Computed values

When MoSSe (#164) is calculated with GFN1-xTB (tight binding) (remark: doubtful: it relaxed to a cell whose proportions differ from the given one's by over 8%; without LO-TO splitting), the highest zone-center phonon frequency is 370 cm-1. In experiments on MoSSe (Janus 2H-type monolayer, P3m1), the highest zone-centre phonon is 444 cm⁻¹ (monolayer, 10 K, Raman).
We ran AM05 on L11 PtPd (#166) (at 3 GPa) and found that its density of states within about 0.2 eV of the Fermi level is 1.824 states/eV per atom and its mean Fermi velocity is 3.555 10⁵ m/s.
When KScHf2O6 (potassium scandium hafnium oxide) (#38) is calculated with GGA-PBEsol, the density is 6.493 g/cm³, the mean distance to the nearest neighbour is 2.088 Å, the lattice constant a is 8.170 Å, the lattice constant b is 5.663 Å, the lattice constant c is 5.936 Å and the mean distance from the Sc site to its 11 nearest neighbours is 2.692 Å.
When BaO (barium oxide) (#129) (lattice fixed to that of PbO) is calculated with r²SCAN+rVV10, the calculated band gap is 2.8 eV. As measured, unstrained BaO (cubic, Fm-3m) has a band gap of 3.8 eV (300 K).
We ran optB88-vdW on Y3TaO7 (C2221) (-1% uniaxial strain along [010]) and found that its mean electron effective mass is 1.17 m_e.
We ran GFN1-xTB (tight binding) on willemite-II Si3N4 (I-43d) and found that its volume is 10 Å³/atom. As measured, Si3N4 (P63/m) has a volume of 10.39 Å³/atom (200 K, diffraction).
When LiNbO3 (lithium niobium oxide) (#14) is calculated with PET-OMAD-S (machine-learned potential), the volume is 12 Å³/atom. Experimentally, LiNbO3 (R3c) has a volume of 10.62 Å³/atom (300 K, diffraction).
When C3Si (#115) (under biaxial strain of -1% in the (001) plane) is calculated with GGA-PBEsol, the lowest optical phonon at the zone centre (negative if imaginary) is 470.3 cm⁻¹ and the mean electronic relative permittivity is 7.235.
When Pb2FeTaO6 (lead iron tantalum oxide) (#123) is calculated with GGA-PBE (remark: not the ground state), the density is 9.466 g/cm³, the mean distance to the nearest neighbour is 2.132 Å, the lattice constant a is 3.985 Å, the lattice constant c is 8.252 Å and the mean distance from the Pb site to its 12 nearest neighbours is 2.862 Å.
We ran MACE-MPA-0+D3(BJ) (machine-learned potential) on MgZn2O3 (magnesium zinc oxide) (#8) (Cm ordering, 44% unlike pairs) and found that its volume is 12 Å³/atom.
We ran LDA on Zr4TaC5 (I4/mmm) and found that its density of states within about 0.2 eV of the Fermi level is 0.206 states/eV per atom.
When hcp Ag (#194) is calculated with GGA-PBE, the volume is 18 Å³/atom. In the lab, it shows a volume of 17.81 Å³/atom (diffraction).
We ran PET-OMat-S (machine-learned potential) on ordered Cd0.375Hg0.375Zn0.25Se (#35) and found that its shear modulus (Hill average) is 17.23 GPa, its Young's modulus (Hill average) is 45.88 GPa, its Poisson's ratio (Hill average) is 0.332, its longitudinal speed of sound in a polycrystal is 3.325 km/s, its transverse speed of sound in a polycrystal is 1.669 km/s and its elastic Debye temperature is 182.3 K.
We ran r²SCAN on GeCSi6 (#8) (-3.6% biaxial strain in (100), no Poisson relaxation) and found that its density of states within about 0.2 eV of the Fermi level is 0.089 states/eV per atom, its energy relative to the unstrained cell is 38.96 meV/atom and its mean in-plane stress, positive in tension is -10.18 GPa.
When intermetallic TiWIrCu (#99) is calculated with GGA-PBEsol, the calculated band gap is 0.0 eV.
We ran Tersoff (force field) on SiGe (Pmma) (-3% biaxial strain in the (010) plane) (remark: without LO-TO splitting) and found that its highest zone-center phonon frequency is 557 cm-1. Experimentally, Si0.5Ge0.5 (diamond-type random alloy, Fd-3m) has a highest zone-centre phonon of 490 cm⁻¹ (film, 300 K, Raman scattering).
We ran GGA-PBE on YAl3O6 (yttrium aluminum oxide) (#12) (under biaxial strain of +1.5% in the (001) plane) and found that its energy relative to the unstrained cell is 4.917 meV/atom and its mean in-plane stress, positive in tension is 4.684 GPa.
We ran r²SCAN+rVV10 on ordered Zr0.5Ti0.5MoSi2 (#25) and found that its calculated band gap is 0.0 eV.
We ran r²SCANh on ordered InTe0.5Se0.5 (#8) and found that its calculated band gap is 1.1 eV.
When Ag2NiSn (Pm) is calculated with SevenNet-0 (machine-learned potential), the bulk modulus is 77 GPa.
When Sr2CuO3 (strontium copper oxide) (#71) is calculated with GGA-PBEsol, the density of states within about 0.2 eV of the Fermi level is 0.117 states/eV per atom.
We ran r²SCAN on B1 HfN and found that its density of states within about 0.2 eV of the Fermi level is 0.294 states/eV per atom and its mean Fermi velocity is 11.14 10⁵ m/s.
We ran PET-MAD-S 1.6+D3(BJ) (machine-learned potential) on ordered In0.5Ga0.25Al0.25Sb (#25) and found that its volume is 31 Å³/atom.
We ran AM05 on TiOF (#166) and found that its density of states within about 0.2 eV of the Fermi level is 0.741 states/eV per atom, its spin polarisation near the Fermi level is 91.87 % and its largest spin moment on one atom is 0.915 μB.
We ran HSEsol on Na2LiFeF6 (sodium lithium iron fluoride) (#164) and found that its largest spin moment on one atom is 4.322 μB.
When BaSrHf2O6 (P4/mmm) is calculated with LDA, the volume is 14 Å³/atom.
When CaMg2Sb2 (P-3m1) is calculated with r²SCAN, the volume is 29 Å³/atom. Experimentally, CaMg2Sb2 (P-3m1) has a volume of 28.51 Å³/atom (diffraction).
We ran GGA-PBEsol on WMoO6 (P4/nmm) (+0.5% biaxial strain in the (110) plane) and found that its lowest optical phonon at the zone centre (negative if imaginary) is -220.8 cm⁻¹.
When TaMo2Si6 (tantalum molybdenum silicide) (#21) is calculated with GGA-PBE, the volume is 14 Å³/atom.
We ran GGA-PBE on ScTaO4 (scandium tantalum oxide) (#115) (at 5 GPa) (remark: doubtful) and found that its mean electron effective mass is 0.65 m_e.
When ScAlO3 (R-3c) (at 15 GPa) is calculated with PBEsol0, the calculated band gap is 6.6 eV.
We ran SevenNet-l3i5 (machine-learned potential) on ZrO2 (P42/nmc) (-1% biaxial strain in the (001) plane) and found that its volume is 12 Å³/atom. In experiments on unstrained ZrO2 (P42/nmc), the volume is 11.13 Å³/atom (diffraction).